Simulation summary

Pb5As2 (R-3m, No. 166) / optB86b-vdW / calculated band gap 0.00 eV
27R-carborundum (R3m, No. 160) / r²SCANh / calculated band gap 2.98 eV; vs experiment: SiC (hexagonal, P63mc): band gap 3.26 eV
C40 tungsten silicide / HSE06 / calculated band gap 0.43 eV; vs experiment: WSi2 (hexagonal, P6222): band gap 0.4 eV (film, resistivity vs temperature)
Sb8Te9 (P-3m1, No. 164) / rev-vdW-DF2 / calculated band gap 0.00 eV
GaAlF6 (Imma, No. 74) / DD-r²SCANH with spin-orbit coupling / calculated band gap 14.06 eV
HgBe4TeSe3 (P3m1, No. 156) / HSE06 / calculated band gap 0.00 eV
V2SiTe4 (P-1, No. 2) / HSE06 / calculated band gap 1.29 eV
Bi12PtIr15Sb5S15 (R3) / HSE06 / calculated band gap 1.07 eV
copper chromium thiophosphate (P21/c, No. 14) / HSE06 / calculated band gap 2.31 eV
Si2TeS3 (P21, No. 4) / r²SCAN+rVV10 / calculated band gap 2.43 eV
CsDyCdTe3 (Cmcm, No. 63) / HSE06 (remark: 4f levels left out) / calculated band gap 2.19 eV
CuAu-ordered copper aluminium disulphide / DD-r²SCANH with spin-orbit coupling / calculated band gap 3.17 eV; vs experiment: CuAlS2 (I-42d): band gap 3.49 eV (300 K, optical)